Calculated properties

Compound  Symmetry  Case  experiment  Functional  Remark  Magnetic moment [μB/atom]
hexagonal MnSe$_2$  P6$_3$/mmc  -  MnSe2 (P-3m1): saturation moment per atom = 1.3 μB (monolayer, film, approximate, MBE-grown on GaSe-seeded GaAs)  BEEF-vdW  not the ground state  1.0
tetragonal CrPb$_2$  I4/mmm  -  -  DFT (r2SCAN)  not the ground state  1.4
L12 Co$_3$Ti  -  -3.6% biaxial strain in the (111) plane, other dimensions held  -  r²SCAN+rVV10  doubtful  0.7
tetragonal InNdOSe$_2$  P4/nmm  at 1.5 GPa  -  PBEsol+SOC  -  0.6
monoclinic Gd$_4$O$_4$SSe  C2/m  -  -  DFT (PBEsol)  -  2.8
monoclinic AgAuNi$_2$  P2/m  -  -  MS-PBEl  -  0.4
D03 Fe$_3$Ge  -  +3% biaxial strain in the (110) plane, other dimensions held  unstrained Fe3Ge (Fm-3m): saturation moment per atom = 1.323 μB (saturation magnetisation)  r²SCAN+rVV10  -  1.9
cubic Na$_2$Rh  Fm$\bar{3}$m  at 4 GPa  -  DFT (PBEsol)  -  0.0
ZnFeSb  P4/nmm  on the lattice of CuFeSb  -  optB86b-vdW  -  0.7
Heusler Co$_2$GaMn  -  +4.5% uniaxial strain along [111]  unstrained Co2GaMn (cubic Heusler, Fm-3m): saturation moment per atom = 1 μB  LAK  -  1.4
Fe4SbAs  Imma  -  -  DFT (PBEsol)  -  1.4
rhombohedral AuGdSTe  R$\bar{3}$m  -  -  HISS  -  1.8
wolframite-type MoNiO$_4$  -  -1.2% uniaxial strain along [100]  -  hybrid DFT (HSE06)  not the ground state  0.3
NiPd3Co4  C222  -  -  DFT (PBEsol)  -  1.1
Mn2Au3Cu  P4/mmm  -  -  BEEF-vdW  -  0.0
GeMnO$_3$ ilmenite  -  -  -  hybrid DFT (HSE06)  -  0.0
tetragonal FeNb$_3$Rh$_2$  P4/mmm  -  -  PBEsol+SOC  -  0.1
trigonal C$_5$CrSi$_2$W$_2$  P3m1  -  -  PBEsol+SOC  -  0.1
Mn3ZnC  Pm-3m  -  saturation moment per atom = 0.942 μB (cubic perovskite, ferromagnetic cubic phase, extrapolated from 231 K)  mBEEF  -  2.0
rhombohedral B$_6$MnTi$_2$  R$\bar{3}$m  -  -  SCAN  -  0.3
monoclinic AuCoNa$_2$O$_4$  Pm  -  -  DFT (PBEsol)  -  0.0
tetragonal Cd$_5$CoLa  P4/mmm  -  -  DFT (PBEsol)  -  0.2
TaMo2CrO6  R3  -  -  vdW-DF-cx  doubtful  0.1
monoclinic Gd$_2$O$_7$Si$_2$  C2/m  +1.5% biaxial strain in the (100) plane, other dimensions held  -  DFT (r2SCAN)  -  1.3
trigonal ordered Mg$_{1.5}$Hg$_{0.5}$MnS$_3$  P3m1  -  -  B3PW91  not the ground state  0.8
tetragonal CoNi$_5$  P4/mmm  +1.6% uniaxial strain along [110], other dimensions held  -  DFT (PBEsol)  -  0.8
tetragonal AuCo$_2$Cu  P4/mmm  -  -  DFT (PBEsol)  -  0.9
tetragonal CrO$_4$Pb$_2$  I4/mmm  -  -  HISS  -  0.3
double perovskite Ba$_2$GdO$_6$Sb  -  -  -  DFT (r2SCAN)  -  0.7
rhombohedral KSmTe$_2$  R$\bar{3}$m  -  -  hybrid DFT (HSE06)  -  1.2
L12 FeNi$_3$  Pm$\bar{3}$m  -3% uniaxial strain along [110]  unstrained FeNi3 (Pm-3m): saturation moment per atom = 1.183 μB (magnetic induction)  PBEsol+SOC  -  1.2
trigonal C$_5$CrSi$_3$Ti  P3m1  -  -  r²SCAN+SOC  -  0.2